DFT results

mBJ predicts that ordered ThSe1.5S1.5 in Pm, #6 has an average electron effective mass of 0.68 m_0.
LDA gives 2H-TaS2 a ΔE_f of -1.34 eV atom⁻¹. Experiment gives it a formation enthalpy of -354 kJ/mol, or -1.223 eV/atom (powder, Kubaschewski's thermochemical tables).
optB88-vdW gives LaCo3NiZn in P-6m2 a D(E) averaged from about 0.4 eV below to about 0.4 eV above E_F of 1.094 states/eV per atom, a spin polarization near E_F of -52.03 % and a maximum site-projected spin moment of 1.164 Bohr magnetons.
rev-vdW-DF2 predicts that antimony on the selenium site (Sb(Se)) in FeSe in P4/nmm, #129 (doped with 25% antimony) (remark: doubtful: the cells may be in different spin or electronic states, so their differences needn't come from the stated change) has a unit cell dimension a of 3.599 Å, a unit cell dimension c of 5.809 Å and a relative change in mean atomic volume of 3.612 %.
PBE predicts that LaCo2Ge2 in I4/mmm, #139 has a unit cell dimension a of 4.068 Å, a unit cell dimension c of 10.45 Å, a density ρ of 7.718 g cm⁻³, an average nearest-neighbour interatomic distance of 2.531 Å and a shortest nearest-neighbor distance of 2.362 Å. In experiments on LaCo2Ge2 (I4/mmm), a = 4.11, c = 10.26 Å (powder X-ray diffraction).
RPBE gives a thin film exposing the (111) face of ordered Mg0.75Cd0.25 (≈13 Å thick, Cd → Al substitution at the outermost Cd sites) a calculated energy gap of 0.00 eV.
HSE06@PBE gives germanium on the silicon site (Ge(Si)) in edgarbaileyite (Hg6Si2O7) (1 of 4 replaced) a calculated largest E_g near the Fermi energy of 2.141 eV and a calculated HOMO-LUMO gap of 2.141 eV.
PBEsol predicts that SiGe5 in I-4m2, #119 has a ΔE_f of 0.02 eV atom⁻¹.
PBEsol gives SrCaTiRuO6 in Pmmm (remark: doubtful: the cell and its end members may not have kept one structure) an excess enthalpy over a mechanical mixture of P4/mmm Sr2TiRuO6 and P4/mmm Ca2TiRuO6 of 0.501 meV atom⁻¹.
PBE predicts that VSnH in P-6m2, #187 has a V/N of 12.9 Å³/atom.
PBEsol predicts that a neutral indium-site vacancy (V(In)) (site 2 of 6) in In6P5Sb in P1, #1 (36-atom host supercell, chemical potentials taken from the elemental phases) has a ΔE_f of 2.24 eV.
r2SCAN+SOC predicts that the (100) Ta2CN surface in Imm2, #44 (6.0 Å thick film) has a D(E) averaged from about 0.2 eV below to about 0.2 eV above E_F of 0.560 states/eV per atom.